First-principles data

Sn7ZnO8 (Amm2) was studied in rVV10, where its theoretical widest DOS gap near the Fermi level EF equals 0.943 eV and its theoretical occupied-unoccupied gap equals 0.943 eV.
Within GFN1-xTB (tight binding), trigonal SiGe (P3m1) is found to have a theoretical widest DOS gap near the Fermi level EF of 0.261 eV and a theoretical occupied-unoccupied gap of 0.261 eV. In the lab, Si0.5Ge0.5 (alloy, amorphous) shows an optical gap of 1.45 eV (film, hydrogenated a-Si,Ge:H, about 50 at.% Ge, glow discharge, Tauc plot).
Within HSE06 hybrid DFT, a neutral O-site vacancy (next to 3 In and 1 Zn) in rhombohedral AlIn3Zn2O8 (R-3m) (28-atom simulation cell) is found to have a theoretical widest DOS gap near the Fermi level EF of 1.704 eV and a theoretical occupied-unoccupied gap of 1.704 eV.
triclinic Cd3K3OCl8 (P1) (near pair) was studied in r2SCAN meta-GGA, where its theoretical widest DOS gap near the Fermi level EF equals 1.169 eV and its theoretical occupied-unoccupied gap equals 0.441 eV.
Bi substituting for Sn in orthorhombic Ga4SnO7 (Pmn2_1) (1 out of 4) was studied in r2SCAN meta-GGA, where its theoretical widest DOS gap near the Fermi level EF equals 2.554 eV and its theoretical occupied-unoccupied gap equals 0.000 eV.
Within rMS-RPBEl, rhombohedral TlLiNa2Cl6 (R3) is found to have a theoretical widest DOS gap near the Fermi level EF of 4.129 eV and a theoretical occupied-unoccupied gap of 2.949 eV.
Within PBE0-1/3, Te substituting for S (site 1 of 3) in trigonal Hf5S3Se7 (P3m1) (1 out of 9) is found to have a theoretical widest DOS gap near the Fermi level EF of 2.338 eV and a theoretical occupied-unoccupied gap of 2.338 eV.
Hf substituting for Y in orthorhombic yttrium vanadate (YVO4) (Cmcm) (1 out of 6) was studied in HSEsol, where its theoretical widest DOS gap near the Fermi level EF equals 4.048 eV, its theoretical occupied-unoccupied gap equals 0.166 eV, its net spin magnetisation per cell equals 1 μ_B and its maximum atom-resolved spin moment equals 0.376 μ_B. Measurements on undoped YVO4 (I41/amd) find a band gap of 3.7 eV (host lattice of activated phosphor).
Within HSE06 hybrid DFT, Mg substituting for In (next to 3 P and 1 Sb) in monoclinic GaIn2P2Sb (Cm) (1 out of 12) is found to have a theoretical widest DOS gap near the Fermi level EF of 0.456 eV and a theoretical occupied-unoccupied gap of 0.000 eV.
monoclinic HCuTlSO5 (P2_1/m) was studied in r2SCAN0 (remark: doubtful), where its theoretical widest DOS gap near the Fermi level EF equals 5.181 eV.
Within B3LYP, a neutral O-site vacancy (site 4 of 4) in monoclinic sodium manganate(VII) (NaMnO4) (P2_1/c) (24-atom simulation cell) (remark: doubtful) is found to have a theoretical widest DOS gap near the Fermi level EF of 2.246 eV.
Within HSE06 hybrid DFT, F substituting for O (site 1 of 3) in CdGa2O4 (Ama2) (1 in 24) is found to have a theoretical widest DOS gap near the Fermi level EF of 2.603 eV and a theoretical occupied-unoccupied gap of 0.000 eV. As measured, undoped CdGa2O4 (Fd-3m) has a band gap of 3.5 eV (powder, diffuse reflectance).
Cl substituting for Se (site 3 of 3) in a sheet of In4Se3S (1 in 12) was studied in vdW-DF3-opt2, where its theoretical widest DOS gap near the Fermi level EF equals 1.332 eV and its theoretical occupied-unoccupied gap equals 0.000 eV.
A neutral Al self-interstitial in rhombohedral Al4CdP4Se (R3m) (40-atom simulation cell) was studied in rev-vdW-DF2, where its theoretical widest DOS gap near the Fermi level EF equals 0.307 eV and its theoretical occupied-unoccupied gap equals 0.000 eV.
Neutral antisite P on the Ga sublattice (4-fold site) in monoclinic Al4Ga2N3P3 (Cm) (24-atom simulation cell) was studied in HSE06 hybrid DFT, where its theoretical widest DOS gap near the Fermi level EF equals 0.862 eV and its theoretical occupied-unoccupied gap equals 0.862 eV.
Sn substituting for In in trigonal InPbCsCl6 (P312) (Sn doping level: 16.7%) was studied in r2SCANh, where its theoretical widest DOS gap near the Fermi level EF equals 1.809 eV, its theoretical occupied-unoccupied gap equals 1.105 eV, its net spin magnetisation per cell equals 1 μ_B and its maximum atom-resolved spin moment equals 0.342 μ_B.
Within DSH, a neutral Ba self-interstitial in rhombohedral NbBiBa2O6 (R3) (30-atom simulation cell) is found to have a theoretical widest DOS gap near the Fermi level EF of 2.809 eV and a theoretical occupied-unoccupied gap of 1.256 eV. Measurements on NbBiBa2O6 (double perovskite, R-3) find a band gap of 2.8 eV (film, 300 K, UV-vis-NIR absorption).
Within r2SCAN50, rhombohedral Al2In4P3As3 (R3) is found to have a theoretical widest DOS gap near the Fermi level EF of 3.654 eV and a theoretical occupied-unoccupied gap of 3.654 eV.
Within HSE06 hybrid DFT, fergusonite YNbO4 (C2/c) is found to have a theoretical widest DOS gap near the Fermi level EF of 5.240 eV and a theoretical occupied-unoccupied gap of 5.240 eV. Measurements on it find a band gap of 4.1 eV (powder, absorption edge and luminescence excitation).
Within HSE06 hybrid DFT, cubic K2FrAs (Fm-3m) is found to have a theoretical widest DOS gap near the Fermi level EF of 1.063 eV and a theoretical occupied-unoccupied gap of 1.063 eV.
Ga substituting for Cu in monoclinic Cu2Na3SbO6 (C2/m) (1 out of 6) was studied in HSE06 hybrid DFT (remark: not the ground state), where its theoretical widest DOS gap near the Fermi level EF equals 2.746 eV, its theoretical occupied-unoccupied gap equals 0.000 eV, its net spin magnetisation per cell equals 4 μ_B and its maximum atom-resolved spin moment equals 0.707 μ_B.
I substituting for Se (site 4 of 4) in InGa2TeSe2 (P1) (1 in 12) was studied in HSE06+D3(BJ), where its theoretical widest DOS gap near the Fermi level EF equals 1.154 eV and its theoretical occupied-unoccupied gap equals 0.000 eV.
tetragonal Al3B2As5 (I-4m2) was studied in HSE06 hybrid DFT, where its theoretical widest DOS gap near the Fermi level EF equals 1.279 eV and its theoretical occupied-unoccupied gap equals 1.279 eV.
Within GGA-PBEsol, Ge substituting for Ga (site 4 of 4) in monoclinic gallium sesquisulfide (Ga2S3) (Cm) (1 out of 12) (remark: doubtful: the cell isn't fully relaxed) is found to have a theoretical widest DOS gap near the Fermi level EF of 0.620 eV and a theoretical occupied-unoccupied gap of 0.000 eV. As measured, undoped Ga2S3 (α) has a band gap of 3.42 eV (77 K, transmission and reflectivity).
Al3PSb2 (Pm) was studied in GGA-PBEsol, where its theoretical widest DOS gap near the Fermi level EF equals 0.605 eV and its theoretical occupied-unoccupied gap equals 0.605 eV.
cubic Sn6SiO8 (F-43m) was studied in r2SCAN0, where its theoretical widest DOS gap near the Fermi level EF equals 3.112 eV and its theoretical occupied-unoccupied gap equals 3.112 eV.
Within HSE06 hybrid DFT, K substituting for Na in NaLiZnO2 (P3m1) (1 in 9) is found to have a theoretical widest DOS gap near the Fermi level EF of 3.408 eV and a theoretical occupied-unoccupied gap of 3.408 eV.
Within PBE0, neutral antisite Si on the C sublattice in tetragonal LaRbSiC4N8 (I-4) (30-atom simulation cell) is found to have a theoretical widest DOS gap near the Fermi level EF of 5.140 eV and a theoretical occupied-unoccupied gap of 5.140 eV.
triclinic Ga2PSb (P1) was studied in DD-RSH-CAM, where its theoretical widest DOS gap near the Fermi level EF equals 0.741 eV and its theoretical occupied-unoccupied gap equals 0.741 eV.
orthorhombic SnGeSi10 (Pmm2) was studied in GFN1-xTB (tight binding), where its theoretical widest DOS gap near the Fermi level EF equals 0.263 eV and its theoretical occupied-unoccupied gap equals 0.263 eV.
Nb substituting for Ge in rutile GeO2 (P42/mnm) (1 in 16) was studied in DD-r2SCANH (remark: doubtful), where its theoretical widest DOS gap near the Fermi level EF equals 2.450 eV. Measurements on undoped GeO2 (rutile, P42/mnm) find a band gap of 4.68 eV (10 K, optical absorption).
Within HSE06 hybrid DFT, P substituting for Se in tetragonal Ag2BeGeSe4 (I-4) (1 out of 16) (remark: doubtful: a missing or small moment may come from starting with too little spin, or none) is found to have a theoretical widest DOS gap near the Fermi level EF of 1.447 eV and a theoretical occupied-unoccupied gap of 0.000 eV.